[r2SCAN meta-GGA] monoclinic In2BiSbSe4 (space group P2/m), +0.8% equibiaxial strain in (001): lattice constant a = 7.403 angstrom, unit-cell parameter b = 4.272 angstrom, unit-cell edge length c = 7.497 angstrom, ρ_calc = 6.496 g/cm³, mean NN distance = 2.992 angstrom, smallest first-neighbour distance of bismuth = 2.985 angstrom
[HLE17] rhombohedral AlSiTe (space group R-3m): conduction-band effective mass = 0.19 m0
[DFT (PBEsol)] cubic V6WSi (space group Pm-3): cell volume per atom = 13.2 Å³ per atom
[AM05] CoRhSi4 (space group I422): cell volume per atom = 12.9 Å³ per atom
[r2SCAN meta-GGA] TaMo5 (space group P2/m), -2% uniaxial strain along [100]: longest Ta–X distance (X = first-shell neighbor) = 2.777 angstrom, average Poisson strain = 0.666 %
[HSE06+D3] monoclinic Li2TeIBr5 (space group Cm), +2% [100] uniaxial strain: calculated E_g = 2.75 eV
[DFT (PBEsol)] tetragonal Ta5NbN6 (space group I4/mmm): bulk modulus B = 291 GPa
[r2SCAN meta-GGA] monoclinic Ca6S5Se (space group C2/m): cell volume per atom = 23.6 Å³ per atom
[vdW-DF3-opt2] InBiTa2O8 (space group P-1), +0.8% biaxial strain in the (001) plane: calculated lowest direct bandgap = 3.168 eV
[DD-r2SCANH] Rh2O3(II)-type gallium oxide, +1% [001] uniaxial strain: calculated lowest direct bandgap = 5.530 eV [experimental value: unstrained Ga2O3 (β, C2/m): smallest direct gap = 4.9 eV (ARPES)]
[mBEEF] HgGaS2 (space group I4/mcm): density of electronic states g(E) within roughly 0.2 eV on either side of the Fermi level = 0.310 states/eV per atom
[DFT-LDA] rhombohedral bismuth telluride, -3.6% [1-100] uniaxial strain (remark: doubtful: the gap is so narrow that the bands may be crossed or inverted): calculated lowest direct bandgap = 0.102 eV [experimental value: unstrained Bi2Te3 (R-3m): smallest direct gap = 0.18 eV]
[HSE06 hybrid DFT] orthorhombic ordered PbGe0.25Sn0.75 (space group Amm2): cell volume per atom = 36.7 Å³ per atom
[rVV10] monoclinic BiSbSTe2 (space group Cm), +2% [010] uniaxial strain: cell volume per atom = 32.1 Å³ per atom
[PET-OMat-S (machine-learned potential)] rhombohedral Zr2PdAl3 (space group R-3m) (remark: without LO-TO splitting): highest Γ-point phonon frequency = 440 cm⁻¹
[SOGGA] BaZn2AgSi (space group I4mm), on the lattice of BaMg2AgSi: density of electronic states g(E) within roughly 0.2 eV on either side of the Fermi level = 0.420 states/eV per atom
[PET-OMAD-S (machine-learned potential)] monoclinic Cs2Te5 (space group C2/m), in the Rb2Te5 lattice (remark: without LO-TO splitting): highest Γ-point phonon frequency = 129 cm⁻¹
[PET-MAD-S 1.6 (machine-learned potential)] W2Ga (space group Fmmm): cell volume per atom = 15.5 Å³ per atom
[PET-OMAD-S+D3(BJ) (machine-learned potential)] Ga2TeSe (space group P-6m2), +2.4% uniaxial strain along [11-20]: E_strain = 3.171 meV atom⁻¹, uniaxial normal stress (compression negative) = 1.629 GPa
[r2SCAN meta-GGA] 8H-silicon carbide (space group P63mc) (remark: without LO-TO splitting): highest Γ-point phonon frequency = 965 cm⁻¹ [experimental value: SiC (3-layer polytype, F-43m): highest zone-centre phonon = 795 cm⁻¹ (Raman)]
[r2SCAN meta-GGA] orthorhombic Sr3PdAs4 (space group Immm), biaxially strained by +2.4% in the (001) plane, cell otherwise fixed: density of electronic states g(E) within roughly 0.2 eV on either side of the Fermi level = 0.236 states/eV per atom, E_strain = 11.59 meV atom⁻¹, mean in-plane stress σ_∥ (positive = tensile) = 2.694 GPa
[r2SCAN meta-GGA] orthorhombic ZnNiO2 (space group Pmmm): calculated E_g = 1.88 eV
[r2SCAN meta-GGA] trigonal AgSnGaF6 (space group P312), pressurized to 15 GPa: change in cell volume = -17.53 %
[r2SCAN meta-GGA] tetragonal NiSi2 (nickel disilicide) (space group P4/mmm) (remark: without LO-TO splitting): highest Γ-point phonon frequency = 481 cm⁻¹
[PET-OMAD-S (machine-learned potential)] tetragonal MgScNO (space group P4/mmm), pressurized to 2.5 GPa: lowest optical-branch frequency at the BZ center (negative for an imaginary mode) = 253.3 cm⁻¹, average κ_L at room temperature = 25.91 W/(m K), phonon thermal conductivity perpendicular to the c-axis at room temperature = 26.96 W/(m K), c-axis lattice thermal conductivity at room temperature = 23.82 W/(m K), direction-averaged lattice contribution to the thermal conductivity at room temperature with every element isotopically pure = 26.78 W/(m K)
[DFT (PBEsol)] orthorhombic ordered ScTiSi0.5Ge0.5 (space group Imma): density of electronic states g(E) within roughly 0.4 eV on either side of the Fermi level = 0.906 states/eV per atom, maximum phonon frequency at Γ (simulation cell) = 331.1 cm⁻¹, alloy formation enthalpy from the P4/nmm parent compounds ScTiSi and ScTiGe = 0.187 meV atom⁻¹
[HSE06 hybrid DFT] tetragonal Zr8FeNiCo2 (space group P422): formation energy from the elements = -0.01 eV per atom
[SCAN] tetragonal ZrMoN (space group P4/nmm): density of electronic states g(E) within roughly 0.2 eV on either side of the Fermi level = 0.392 states/eV per atom
[PET-OMAD-S (machine-learned potential)] tetragonal BaPdTe (space group I41md) (remark: without LO-TO splitting): highest Γ-point phonon frequency = 168 cm⁻¹
[DFT-LDA] hexagonal Sc3CoAl3Ga2 (space group P-62m): density of electronic states g(E) within roughly 0.2 eV on either side of the Fermi level = 0.409 states/eV per atom
[r2SCAN meta-GGA] monoclinic LaYTl2S4 (space group P2/m), +0.8% equibiaxial strain in (001): cell volume per atom = 28.1 Å³ per atom
[HSE06 hybrid DFT] monoclinic Mg2ScPd2 (space group C2/m), under uniaxial strain of +1.6% in the [001] direction, other dimensions fixed (remark: without LO-TO splitting): highest Γ-point phonon frequency = 264 cm⁻¹